DFT results

* MgO [Fm-3m], +3% uniaxial strain along [111], other dimensions held: rSCAN electron effective mass m* 0.34 m0
* trigonal TaSiC2 [P3m1, no. 156], ordered, space group P3m1, 12% unlike pairs: PBEsol density ρ 7.971 g/cm3, mean nearest-neighbour (NN) spacing 1.962 angstrom, lattice parameter a 3.208 angstrom, unit-cell parameter c 21.79 angstrom
* orthorhombic NaCoF4 [Cmmm, no. 65]: SCAN highest spin magnetic moment among all atomic sites 3.221 μB
* tetragonal ordered Ta0.5Nb0.5Ru3 [P4/mmm, no. 123], shear strain of +3.6% between the [001] and [110] directions: WC density of states within about 0.2 eV of the Fermi energy 1.164 states/eV per atom
* hexagonal Ti5Ge3 [P6_3/mcm, no. 193], ε_biax = -3% in the (11-20) plane, all other strains zero: PBEsol mean nearest-neighbour (NN) spacing 2.515 angstrom, shortest Ge–X distance (X in the first shell) 2.507 angstrom, largest Ge–ligand distance in the first coordination shell 3.004 angstrom
* monoclinic SnGe2O6 [C2, no. 5]: r2SCAN electron effective mass m* 0.40 m0
* 2H-WSe2 [P63/mmc], at 1.5 GPa: GFN1-xTB (tight binding) volume 18.3 Å³/atom; vs experimental value: WSe2 (P63/mmc) at ambient pressure: volume = 20.15 Å³/atom (diffraction)
* tetragonal Sr2Cu3O4Cl2 [I4/mmm, no. 139], at the lattice parameters of Sr2Cu3O4Br2: PW91 (remark: doubtful) net spin moment 0.00 Bohr magnetons per atom
* MgSO4 [Cmcm]: HSE06@PBE calculated minimum vertical band gap 7.526 eV
* tetragonal Ru2CoNi [P4/mmm, no. 123], at the lattice parameters of Fe2CoNi: PBE net spin moment 0.46 Bohr magnetons per atom
* Ge2SSe [R-3m]: PBE lattice parameter a 3.920 angstrom, unit-cell parameter c 19.18 angstrom, density ρ 5.002 g/cm3, mean nearest-neighbour (NN) spacing 2.752 angstrom
* hexagonal MgY6Ag [P-6m2, no. 187]: r2SCAN density of states within about 0.2 eV of the Fermi energy 1.134 states/eV per atom
* rhombohedral Mg2HfSiO6 [R3, no. 146]: HSE03 calculated band gap Eg 6.49 eV
* tetragonal TaNi2 [I4/mmm, no. 139], at 9 GPa: PBEsol density of states within about 0.2 eV of the Fermi energy 0.438 states/eV per atom, average Fermi velocity 4.208 10⁵ m/s
* HfSe2, two-dimensional structure, at the lattice parameters of TiSe2: r²SCAN+rVV10 E_vac − E_VBM 5.27 eV
* orthorhombic MnFe3Sb8O16 [C222, no. 21]: PBE+U highest spin magnetic moment among all atomic sites 4.610 μB
* orthorhombic Bi2Se2ICl [Pmn2_1, no. 31]: MACE-MPA-0+D3(BJ) (machine-learned potential) (remark: doubtful: it relaxed to a cell whose proportions differ from the given one's by over 8%) enthalpy of formation -0.70 eV per atom
* cubic Mn3AlC [Pm-3m, no. 221], spin-unpolarized: PBE density of states within about 0.4 eV of the Fermi energy 1.506 states/eV per atom
* tetragonal BaMnPAs [I4/mmm, no. 139]: PBEsol volume 22.2 Å³/atom
* tetragonal K2PbSnBr6 [P4/mmm, no. 123], at 2 GPa: PBE volume 38.1 Å³/atom
* 1T-PdSe2, at 3 GPa: PBE density of states within about 0.2 eV of the Fermi energy 0.417 states/eV per atom, average Fermi velocity 5.899 10⁵ m/s
* tetragonal ZnHgSTe [P4/mmm, no. 123]: MACE-MPA-0 (machine-learned potential) wavenumber of the lowest-lying optical phonon at the Brillouin zone centre (negative if imaginary) -170.2 cm-1
* TaVMoC3 [P3m1]: PBEsol calculated band gap Eg 0.00 eV
* Heusler Cu2CoSn, at 4 GPa: PBEsol density of states within about 0.2 eV of the Fermi energy 0.759 states/eV per atom, average Fermi velocity 4.059 10⁵ m/s, degree of spin polarisation around EF -37.30 %, highest spin magnetic moment among all atomic sites 0.714 μB
* Bi2FeScO6 [R3]: PBE (remark: doubtful) directionally averaged hole effective mass (harmonic mean) 3.048 m0
* CaSrO4 [I422]: PBEsol wavenumber of the lowest-lying optical phonon at the Brillouin zone centre (negative if imaginary) 162.5 cm-1
* orthorhombic BaNaAl8 [Cmmm, no. 65]: PBE density ρ 2.758 g/cm3, mean nearest-neighbour (NN) spacing 2.824 angstrom, lattice parameter a 6.258 angstrom, b 11.60 angstrom, unit-cell parameter c 6.240 angstrom, average Na-site bond length (16 nearest neighbors) 3.519 angstrom
* trigonal In3Ga3N4As2 [P3m1, no. 156], ε_[0001] = +1.5%, uniaxial: PBEsol volume 17.0 Å³/atom
* 1T-TiSe2 [P-3m1, no. 164], +2% (0001) biaxial strain: LDA calculated band gap Eg 0.00 eV; vs experimental value: unstrained TiSe2 (1T, normal state (1x1x1), P-3m1): band gap = 0.08 eV (300 K, ARPES)
* orthorhombic TiCoPtCu [Pmmm, no. 47]: PBE wavenumber of the lowest-lying optical phonon at the Brillouin zone centre (negative if imaginary) 117.5 cm-1
* monoclinic Hf2TiCrN4 [P2/m, no. 10], +1% (100) biaxial strain: PBE lattice parameter a 5.239 angstrom, b 3.167 angstrom, unit-cell parameter c 5.479 angstrom, density ρ 10.00 g/cm3, mean nearest-neighbour (NN) spacing 2.182 angstrom, shortest N–X distance (X in the first shell) 2.163 angstrom
* PtSb [P63/mmc], on the lattice of NiSb: PBE mean nearest-neighbour (NN) spacing 2.606 angstrom, average Pt-site bond length (8 nearest neighbors) 2.618 angstrom